First-principles data

Li2VO3 (space group Fddd) by r2SCAN+U → density 3.67 g/cm³, decomposition energy ΔE_d (compound minus competing phases) 31 meV per atom
calcite-type NiCO3, transition: Néel by r2SCAN+U fit to orders, Monte Carlo → Néel temperature from energy mapping 17 K [experiment: Néel temperature 24 K (by magnetisation, on a powder)]
Hf8B2As2Te5 (space group R-3m) by r2SCAN+rVV10 → average volume per atom 21 Å^3/atom
Gd6Tl2BN (space group Fm-3m) by r²SCAN → computed electronic band gap 0.0 eV
CrMoF6 (space group R-3) by PBE → average volume per atom 14 Å^3/atom
HgB2O3F2 (space group P31m) by r2SCAN+rVV10 → density 6.83 g/cm³, decomposition energy ΔE_d (compound minus competing phases) 6 meV per atom, cohesive energy E_c 5.20 eV/atom
PtZnAl3 (space group P3m1) by PBE → E_form -0.4 eV/atom
Cs2Sn(OH)6 (space group R-3) by r2SCAN+rVV10 → average volume per atom 13 Å^3/atom
Cr2CF2 (space group P63mc) by r2SCAN+rVV10 → maximum on-site magnetic moment 2.45 μB, volume magnetization μ_0M 0.00 T
Y2Hf5O13 (space group P1) by PBE → computed smallest valence-to-conduction band separation at the same k-point 4.45 eV
CsCuF3 (space group I4/mcm) by r²SCAN → valence-band-edge weight projected onto fluorine p orbitals 23 %
MnCrVS3 (space group Cc) by r²SCAN → density 4.31 g/cm³, cohesive energy E_c 4.44 eV/atom
LuMn5Bi6 (space group R3m) by r²SCAN → E_form -0.1 eV/atom
CsPb3O6 (space group P-31m) by r²SCAN → net magnetic moment μ 0.0 Bohr magnetons per atom
LiBaPO4 (space group P31c) by DD-r2SCANH with spin-orbit coupling → computed electronic band gap 8.4 eV
NaCuFe2S4 (space group Pc) by r²SCAN → density 3.35 g/cm³, cohesive energy E_c 3.97 eV/atom